- monoclinic LaGa₃(001) surface (C2/m, monoclinic), 20.8 Å film: DFT-HSE06 electronic density of states near the Fermi level (within about 0.2 eV) 0.227 states/eV per atom
- monoclinic ordered WS₁.₅Te₀.₅ (C2/m, monoclinic): DFT (LDA) hole effective mass m_h* harmonically averaged over directions 0.839 m₀
- monoclinic Mn₅Fe₂ (C2/c, monoclinic): PET-OMat-S (machine-learned potential) average volume per atom 10.6 A^3/atom
- orthorhombic YRuSn₂ (Cmcm, orthorhombic): DFT-HSE06 (remark: doubtful: it includes the strain energy of another functional's geometry) enthalpy of formation -0.66 eV atom⁻¹
- CrFe3Ir4 (I4/mmm), (100) surface, 5.6 Å film: DFT-PBEsol (remark: doubtful) average nearest-neighbor distance 2.552 Å, height difference between the highest and lowest nuclei in the film 3.664 Å, shortest interatomic distance 2.536 Å
- rocksalt SrS (Fm-3m, cubic): PET-MAD-S 1.6 (machine-learned potential) average volume per atom 27.7 A^3/atom; vs lab value: volume 27.26 Å³/atom (diffraction)
- hexagonal WRh₃ (P6₃/mmc, hexagonal), Sr_Rh center, 1 in 18: r²SCAN+SOC electronic density of states near the Fermi level (within about 0.4 eV) 0.740 states/eV per atom
- tetragonal VWGe₄ (P4/mmm, tetragonal): PBEsol+DMFT computed bandgap energy 0.00 eV
- orthorhombic ordered Cd₀.₆Hg₀.₄Se₀.₂Te₀.₈(100) surface (Imm2, orthorhombic), 6.8 Å film: DFT-HSE06 computed bandgap energy 1.71 eV
- monoclinic Hf₂SnSe₆ (C2/m, monoclinic): optB86b-vdW (remark: doubtful: it includes the strain energy of another functional's geometry) enthalpy of formation -0.99 eV atom⁻¹
- monoclinic K₂MoO₂S₂(001) surface (C2/c, monoclinic), 8.2 Å film: HSEsol+SOC computed bandgap energy 3.49 eV
- cubic ordered Ta₀.₅Nb₀.₅W (Fm-3m, cubic): DFT-HSE06 computed bandgap energy 0.00 eV